DFT results

Zn3Ga2Se6 [R3] / r²SCAN / calculated max. energy gap near E_F: 1.723 eV / calculated HOMO-LUMO energy gap ΔE_HL: 1.723 eV
Ca4Mg3H14 [P31m], neutral Mg vacancy, 63-atom cell / DD-r²SCANH / calculated max. energy gap near E_F: 4.688 eV / calculated HOMO-LUMO energy gap ΔE_HL: 4.688 eV
LaH6P3O12 [P3] / HSE / calculated max. energy gap near E_F: 7.327 eV / calculated HOMO-LUMO energy gap ΔE_HL: 7.327 eV
ordered CdSe0.6Te0.4 [Cm] / HISS / calculated max. energy gap near E_F: 1.296 eV / calculated HOMO-LUMO energy gap ΔE_HL: 1.296 eV [experimental value: CdSe0.6Te0.4 (hexagonal, P63mc): band gap 1.55 eV (film, optical absorption)]